BiFeV (F-43m) was studied in DFT (PBEsol), where its longitudinal wave velocity of the polycrystalline aggregate equals 4.321 km s⁻¹, its transverse acoustic velocity v_T in polycrystalline form equals 1.664 km s⁻¹ and its θ_D from the mean sound velocity equals 219.6 K.
Within DFT (PBE), a Ge atom occupying a Ga lattice site in Al3GaO6 (R3) (1 of 4 replaced) is found to have a cell spin magnetic moment of 1 μB and a maximum local spin moment of 0.622 μB.
Within DFT (PBE), CaHfNP (R3m) is found to have a V/N of 17 Å³ per atom.
Within HSE06@PBE, the (110) surface of LiPN2 (I-42d) (4.8 Å film) is found to have a valence band maximum below the vacuum level of 6.6 eV.
A neutral Ge-on-Pd antisite defect in Heusler Pd2LiGe (Fm-3m) (32 atoms per supercell) was studied in DFT (PBEsol), where its average DOS within approximately ±0.4 eV of the Fermi level equals 0.388 states/eV per atom.
A B atom occupying a Ge lattice site in Ge2SiN4 (I-42d) (1 of 8 replaced) was studied in DFT (PBEsol), where its lattice parameter a equals 6.634 Å, its c-axis length equals 6.548 Å, its mean dopant–neighbour distance over the 4 closest atoms equals 1.604 Å and its volume change per atom equals -3.801 %.
Experiment gives Pt3Ti (Pm-3m) a volume of 14.80 Å³/atom (diffraction). L12 Pt3Ti (Pm-3m) was studied in DFT (r2SCAN), where its V/N equals 15 Å³ per atom.
Experiment gives GaP0.5As0.5 (alloy, F-43m) a smallest direct gap of 2.04 eV (polycrystal, 1e+17 carriers per cm³, 300 K, electroreflectance). The (11-20) surface plane of CuPt-ordered Ga2PAs (6.0 Å thick film) was studied in PBEsol+D3, where its calculated E_g (direct) equals 0.517 eV.
Within PBE+D3(BJ), a Cl atom occupying a Se lattice site in NbTa3S7Se (P3m1) (1 of 4 replaced) is found to have an average DOS within approximately ±0.4 eV of the Fermi level of 0.598 states/eV per atom.
Within DFT (PBE), the (11-20) surface plane of SnNiAuIn (P3m1) (8.3 Å thick film) is found to have an E_vac − E_F of 4.4 eV.
Within SCAN, a S atom occupying a N lattice site (next to 3 Mg and 2 Sn) in SnMgN2 (P-6m2) (1 of 16 replaced) is found to have an average DOS within approximately ±0.4 eV of the Fermi level of 0.045 states/eV per atom.
NbPO5 (P4/nmm) was studied in r2SCAN+rVV10 (remark: doubtful: it includes the strain energy of another functional's geometry), where its enthalpy of formation equals -2.7 eV/atom.
In the lab, Y2O3 (cubic, Ia-3) shows a mean surface energy of 1.66 J/m² (surface enthalpy). The (0001) surface plane of A-type Y2O3 (17.7 Å thick film) was studied in PET-OMAD-S (machine-learned potential), where its surface energy σ equals 0.9 J m-2.
Within DFT (PBE), the (010) surface plane of Si2N2O (Cmc2_1) (11.1 Å thick film) is found to have a valence band maximum below the vacuum level of 6.6 eV.
Within DFT (PBE), the (111) surface plane of pyrite-type PdSb2 (3.7 Å thick film) (remark: doubtful) is found to have an E_vac − E_F of 4.2 eV.
Within PBE+D3, the (010) surface plane of SiCO4 (Cc) (3.9 Å thick film) (remark: doubtful: it includes the strain energy of another functional's geometry) is found to have a surface energy σ of 0.5 J m-2.